Computed values

Within DFT (PBE), C4Hf2NbTa in P4mm is found to have a cell volume per atom of 11.8 Å³ per atom.

Within GFN1-xTB (tight binding), MnP-type nickel monosilicide in Pnma (-0.5% (001) biaxial strain) (remark: doubtful: it relaxed to a cell whose proportions differ from the given one's by over 8%) is found to have a cell volume per atom of 13.9 Å³ per atom. In experiments on unstrained NiSi (Pnma), the volume is 12.10 Å³/atom (diffraction).

Within DFT (PBEsol), zinc-blende aluminum arsenide in F-43m is found to have a cell volume per atom of 23.0 Å³ per atom. Experiment gives it a volume of 22.67 Å³/atom (diffraction).

alpha-cristobalite silica in P4_12_12 (uniaxial strain ∥ [110]: +1%) was studied in PET-OMAD-S (machine-learned potential), where its cell volume per atom equals 15.1 Å³ per atom. Experiment gives unstrained SiO2 (P41212) a volume of 14.36 Å³/atom (301 K, diffraction).

pyrite-type CdS2 in Pa-3 (uniaxial strain ∥ [111]: +2%) was studied in PET-OMat-S (machine-learned potential), where its cell volume per atom equals 22.1 Å³ per atom.

Al3B2N6Sc in P3m1 was studied in SevenNet-l3i5 (machine-learned potential), where its cell volume per atom equals 9.7 Å³ per atom.

A15 GeV3 was studied in rVV10, where its cell volume per atom equals 13.8 Å³ per atom. In experiments on it, the volume is 13.69 Å³/atom (diffraction).

Al2As3Ga2Sb in Fmm2 was studied in PET-OMat-S (machine-learned potential), where its cell volume per atom equals 25.2 Å³ per atom.

BST50 (BaSrTi2O6) in Pm (6 GPa) was studied in rigid-ion Morse (force field) (remark: doubtful), where its cell volume per atom equals 12.0 Å³ per atom.

NbW2Mo3 in Cmm2 (-3% biaxial strain in the (010) plane) was studied in PET-MAD-S 1.6 (machine-learned potential), where its cell volume per atom equals 15.6 Å³ per atom.

H6In2Li in P321 was studied in PET-OMat-S (machine-learned potential), where its cell volume per atom equals 12.0 Å³ per atom.

Cu2HgS4Sn in I-42m was studied in MACE-MPA-0 (machine-learned potential), where its cell volume per atom equals 22.0 Å³ per atom.

GeSi5 in I-4m2 was studied in r2SCAN meta-GGA, where its cell volume per atom equals 20.5 Å³ per atom.

Within DFT (PBE), karelianite (vanadium sesquioxide) (nonmagnetic calculation) is found to have a cell volume per atom of 9.6 Å³ per atom. When V2O3 (R-3c) is measured, the volume is 9.88 Å³/atom (diffraction).

AlAs3GaIn in P3m1 was studied in MACE-MPA-0 (machine-learned potential), where its cell volume per atom equals 25.4 Å³ per atom.

Within optB88-vdW, TaSnSe4 in P-3m1 is found to have a cell volume per atom of 25.1 Å³ per atom.

Within rev-vdW-DF2, PbSe3Sn in R3m is found to have a cell volume per atom of 27.2 Å³ per atom.

Nb2W2SSe7 in Pm was studied in PBE+D3(BJ), where its cell volume per atom equals 20.2 Å³ per atom.

Ga2MnO5 in Cmcm was studied in PBE+U, where its cell volume per atom equals 11.2 Å³ per atom.

Within DFT (PBE), Ga2InP3 in R3 is found to have a cell volume per atom of 22.6 Å³ per atom.

Within DFT (PBE), ordered Ge0.5Si0.5O2 in P2_1 is found to have a cell volume per atom of 15.5 Å³ per atom.

Within MACE-MPA-0 (machine-learned potential), tungsten trioxide (WO3) in Cmcm (uniaxial strain ∥ [001]: +1.2%) is found to have a cell volume per atom of 14.6 Å³ per atom. Experiment gives unstrained WO3 (P21/c) a volume of 13.24 Å³/atom (diffraction).

Al2CTe in R3m was studied in DFT (PBE), where its cell volume per atom equals 19.6 Å³ per atom.

I2O2PbZr in P4mm was studied in PBE+D3(BJ), where its cell volume per atom equals 23.2 Å³ per atom.